First-principles data

compound  symmetry  case  method  remark  top optical phonon [cm-1]  measured
SrCaAg2Ga2  No. 164  -  rev-vdW-DF2  without LO-TO splitting  179  -
TaNb3AsP3  No. 25  -  r2SCAN  without LO-TO splitting  393  -
Sc3S2  No. 166  -  HSE12  without LO-TO splitting  342  -
Ga2AlAs3  P31m  -  r2SCAN  without LO-TO splitting  358  -
WRu4Al3  No. 47  -  PBEsol  without LO-TO splitting  348  -
Cu2ZnPbTe4  No. 121  -  PBEsol  without LO-TO splitting  193  -
BaSrBiF  No. 129  -  LDA  without LO-TO splitting  207  -
Hf4Ru  No. 87  at 6 gigapascals  SevenNet-0 (machine-learned potential)  without LO-TO splitting  118  -
BiSbO4  No. 8  -  MACE-MPA-0 (machine-learned potential)  without LO-TO splitting  699  BiSbO4 (C2/c): highest zone-centre phonon 783 cm⁻¹ (powder, Raman)
ScGe2NbO8  No. 119  -  r2SCAN  without LO-TO splitting  924  -
AgCu2AsTe4  I-42m  -  rev-vdW-DF2  without LO-TO splitting  181  -
Cd2Hg2ZnS5  No. 160  +1.5% (0001) biaxial strain  PET-OMAD-S (machine-learned potential)  without LO-TO splitting  312  -
Ga3AlN4  No. 160  -  MACE-MPA-0 (machine-learned potential)  without LO-TO splitting  758  -
Mo2RuNi  No. 123  -  r2SCAN  without LO-TO splitting  237  -
Ti3Ru  Immm  +2% biaxial strain in the (001) plane, other dimensions held  r2SCAN  without LO-TO splitting  263  -
In2NP  No. 156  -  PET-OMat-S (machine-learned potential)  without LO-TO splitting  503  -